First-principles data

At the HSEsol level, sulvanite Cu3NbS4 (P-43m, #215) shows a computed bandgap energy of 2.65 eV.
At the PBE+D3 level, NaOsO3 (Pnma) shows a computed bandgap energy of 0.11 eV. In the lab, NaOsO3 (Pnma) shows a band gap of 0.1 eV (extrapolated to 0 K, by optical conductivity).
According to r2SCAN0, Ca10Ge16B6O51 (Pba2) (on the r2SCAN structure) has a computed bandgap energy of 6.10 eV.
According to r2SCANh, cubic spinel ZnGa2O4 (using the r²SCAN-relaxed structure) has a computed bandgap energy of 4.15 eV.
At the PBE0 level, Cs3Cu2I5 (Pnma) shows a computed bandgap energy of 4.42 eV. Measurements on Cs3Cu2I5 (Pnma) find an optical gap of 4.1 eV (300 K, lowest peak of the photoluminescence excitation spectrum).
At the vdW-DF3-opt2 level, AgGaTe2 (I-42d, #122) shows a computed bandgap energy of 0.13 eV. Experiment gives AgGaTe2 (I-42d) a band gap of 1.32 eV (chalcopyrite, direct).
At the r2SCAN+U level, Sr2CuO2Cl2 (I4/mmm, #139) shows a computed bandgap energy of 1.21 eV. As measured, it has an optical gap of 2.0 eV (roughly, at the peak of the charge-transfer exciton, at an unstated temperature, from the optical absorption spectrum).
According to HSEsol, beta-KBiSe2 has a computed bandgap energy of 1.67 eV. Measurements on it find an optical gap of 1.09 eV (at room temperature, by diffuse reflectance, on a powder).
At the r2SCAN0 level, rock-salt NaCl (Fm-3m) shows a computed bandgap energy of 7.76 eV. In the lab, it shows a band gap of 8.97 eV.
At the SCAN level, NdVO4 (I41/amd) (remark: 4f levels left out) shows a computed bandgap energy of 3.38 eV. In the lab, it shows an optical gap of 3.72 eV (zircon, single crystal, 298 K, UV-vis absorption).
At the PBE0 level, orthorhombic ZnGeN2 (Pna21, #33) (using the r²SCAN-relaxed structure) shows a computed bandgap energy of 3.95 eV. Measurements on ZnGeN2 (Pna21) find a band gap of 3.3 eV (approximate value).
At the DD-r2SCANH with spin-orbit coupling level, Ba2V4Te3O18 (C2/c, #15) (using the r²SCAN-relaxed structure) shows a computed bandgap energy of 5.15 eV.
At the G0W0 from HSE06 level, TlTaS3 (Pnma, #62) (using the r²SCAN-relaxed structure) shows a computed bandgap energy of 1.40 eV. Measurements on it find an optical gap of 0.78 eV (at an unstated temperature).
According to optB88-vdW, KSb5S8 (Pc, #7) has a computed bandgap energy of 1.47 eV. In the lab, KSb5S8 (Pc) shows an optical gap of 1.82 eV (crystalline).
According to HSE06 with spin-orbit coupling, Cs2AgBiCl6 double perovskite (Fm-3m, #225) (structure from r2SCAN with the rVV10 vdW correction) has a computed bandgap energy of 2.26 eV. Experiment gives it a band gap of 2.77 eV (cubic double perovskite, powder, optical absorption).
At the DFT-PBE level, K2Si2O5 (Cc, #9) shows a computed bandgap energy of 4.35 eV.